| Compound | Symmetry | System | Theory | Computed E<sub>gap</sub> [eV] | expt. |
|---|---|---|---|---|---|
| ordered Ag<sub>2</sub>Te<sub>0.5</sub>Se<sub>2.5</sub> | I4/m, no. 87 | - | WC | 0.0 | - |
| Ge<sub>3</sub>CO<sub>8</sub> | C2, no. 5 | - | DFT-r2SCAN | 4.7 | - |
| CsNa<sub>2</sub>P | Pmmn, no. 59 | - | r²SCAN0 | 1.8 | - |
| RuPtP | F-43m, no. 216 | - | MS0 | 0.0 | - |
| PtNi | R-3m, no. 166 | (11-20) biaxial strain, ε = +0.5% | r²SCAN+rVV10 | 0.0 | unstrained Pt0.5Ni0.5 (alloy, disordered fcc, Fm-3m): band gap 0 eV (a metal, no gap) |
| VPbO<sub>2</sub> | R-3m, no. 166 | [1-100] axis strained uniaxially by +3% | DFT-PBEsol | 0.0 | - |
| La3Al4Ge2 | P-62m | - | DFT-PBEsol | 0.0 | - |
| Nb<sub>3</sub>Ru<sub>4</sub>Ag | I4/mmm, no. 139 | constrained to the Nb<sub>3</sub>Ru<sub>4</sub>Cu lattice | DFT-PBEsol | 0.0 | - |
| Si3C2Ge | I-4m2 | -3% biaxial strain in the (100) plane | DFT-HSE06 | 0.0 | - |
| Ti<sub>3</sub>MoSi<sub>2</sub> | P4/mmm, no. 123 | - | HISS | 0.0 | - |
| 2H-barium nickelate | - | [0001] axis strained uniaxially by -3% | DFT-HSE06 | 3.3 | - |
| rubidium iodate | R3m, no. 160 | constrained to the CsIO<sub>3</sub> lattice | DFT-HSE06 | 4.4 | unstrained RbIO3 (R3m): optical gap 4.0 eV (at an unstated temperature) |
| zinc metastannate | R3c, no. 161 | constrained to the CdSnO<sub>3</sub> lattice | PBE0-1/3 | 3.8 | unstrained ZnSnO3 (R3c): band gap 3.4 eV |
| Zr<sub>3</sub>CuPd<sub>2</sub>Al<sub>3</sub> | P-62m, no. 189 | - | DFT-PBEsol | 0.0 | - |
| Sr2ThLi2S5 | C2/m | - | DD-RSH-CAM | 3.0 | - |
| Sr<sub>4</sub>ZnIn | P4/mmm, no. 123 | - | mBEEF | 0.0 | - |